Crystal & Symmetry & System & Method & Remark & Result & experiment \\
\hline
B$_{3}$N$_{2}$As & P3m1, no. 156 & pressurized to 6 GPa & WC & - & mean density of states in a window of roughly ±0.2 eV centred on E$_{F}$ 0.084 states/eV per atom & - \\
LiGe$_{2}$H$_{3}$O$_{5}$ & P1, no. 1 & - & HSE06 hybrid DFT & - & theoretical direct gap E$_{g}$,dir 3.784 eV & - \\
MgPd5 & Cmmm & +2.4% biaxial strain in the (001) plane & r2SCAN meta-GGA & - & mean density of states in a window of roughly ±0.2 eV centred on E$_{F}$ 0.983 states/eV per atom; strain energy per atom 6.629 meV/atom; mean in-plane stress (negative in compression) 2.419 GPa & - \\
ordered ZnS$_{0.6}$Te$_{0.4}$ & C2, no. 5 & - & MACE-MPA-0 (machine-learned potential) & - & V/N 23.6 Å³ per atom & - \\
Hf$_{2}$Ru$_{6}$B & Fm$\bar{3}$m, no. 225 & - & HSE06 hybrid DFT & - & mean density of states in a window of roughly ±0.2 eV centred on E$_{F}$ 0.808 states/eV per atom & - \\
hexagonal close-packed iridium & - & (11$\bar{2}$0) biaxial strain, ε = +2.4% & HSE06 hybrid DFT & - & lowest zone-centre optic mode frequency (negative when imaginary) 107.4 cm^-1 & - \\
V$_{2}$Pd & P4/nmm, no. 129 & pressurized to 2 GPa & DFT-LDA & - & V/N 13.0 Å³ per atom & - \\
La$_{2}$GaZn$_{2}$Ge & P$\bar{6}$m2, no. 187 & - & PET-OMat-S (machine-learned potential) & - & V/N 23.8 Å³ per atom & - \\
Mg$_{2}$Zn$_{3}$SSe$_{4}$ & R3m, no. 160 & (10$\bar{1}$0) biaxial strain, ε = +0.8% & HSE06 hybrid DFT & - & V/N 23.9 Å³ per atom & - \\
MnCd$_{3}$O$_{4}$ & Pmmm, no. 47 & - & MS-PBEl & doubtful: it includes the strain energy of another functional's geometry & formation energy from the elements -1.04 eV per atom & - \\
silicon diselenide (SiSe$_{2}$) & P2$_{1}$/c, no. 14 & - & r2SCAN+D3(BJ) & - & V/N 26.6 Å³ per atom & SiSe2 (Ibam): volume 28.25 Å³/atom (diffraction) \\
Hf3S3Se2Te & P3m1 & +2.25% biaxial strain in the (0001) plane, other dimensions held & HISS & - & theoretical bandgap energy 0.43 eV & - \\
Cu2CdGeSe2Te2 & Fmm2 & - & r2SCAN meta-GGA & - & lowest zone-centre optic mode frequency (negative when imaginary) 43.75 cm^-1; lattice thermal conductivity (κ$_{xx}$ + κ$_{yy}$ + κ$_{zz}$)/3 at room temperature 3.749 W/(m·K); average lattice thermal conductivity of the isotopically pure crystal at room temperature 3.789 W/(m·K) & - \\
HfNi5 & Cmmm & +3% biaxial strain in the (100) plane & r2SCAN meta-GGA & without LO-TO splitting & highest phonon wavenumber at q = 0 (without LO–TO splitting) 253 cm^-1 & - \\
Ni$_{2}$Al & I4/mmm, no. 139 & - & r2SCAN meta-GGA & - & lowest zone-centre optic mode frequency (negative when imaginary) 204.3 cm^-1 & - \\
quartz (silicon dioxide) & P3$_{2}$21, no. 154 & - & PET-OMAD-S (machine-learned potential) & - & Voigt–Reuss–Hill shear modulus 40.87 GPa; E$_{VRH}$ 87.55 GPa; C11 79.69 GPa; C12 6.72 GPa; C13 10.69 GPa; C33 91.72 GPa & shear modulus 45 GPa (quartz, isotropic polycrystalline average), Young's modulus 95.6 GPa (single crystal, Hill average of measured single-crystal constants), C11 86.6 GPa (α (trigonal), single crystal, 298 K), C12 6.99 GPa (α-quartz, single crystal, 298 K), C13 12 GPa (α-quartz, single crystal, 293 K, ultrasonic), C33 105.3 GPa (α-quartz, single crystal) \\